Computed values

## Ba2YTaO6 in I4/m
r2SCAN results
volume: 15.1 Å³/atom

## Fe12VO4(PO4)7 in P1
r²SCAN+U results
volume: 11.8 Å³/atom

## Zn-Al compound ZnAl2 in P-3m1
r2SCAN results
volume: 15.5 Å³/atom

## Be4Si3BC3N in P3m1
r2SCAN results
volume: 8.7 Å³/atom

## NiAu7 in Fm-3m
revTPSS results
volume: 16.2 Å³/atom

## Cs-Ba-Au compound CsBaAu3 in Cmcm
PBEsol results
volume: 30.9 Å³/atom

## Cs6Rb8Si4Te3F24 in R-3m
r2SCAN results
volume: 25.1 Å³/atom

## LaZrTaO6 (lanthanum zirconium tantalum oxide) in Pna21
r2SCAN results
volume: 13.5 Å³/atom

## LiBaAl3N4 in P-1
r²SCAN+rVV10 results
volume: 12.0 Å³/atom

## RhPd3Si2 (rhodium palladium silicide) in P-62m
r2SCAN results
volume: 14.0 Å³/atom

## Rh-Hg compound RhHg4 in Im-3m
r²SCAN+rVV10 results
volume: 24.0 Å³/atom

## antimony trioxide in Fd-3m
r2SCAN results
volume: 18.1 Å³/atom
experimental value: volume 17.10 Å³/atom (diffraction)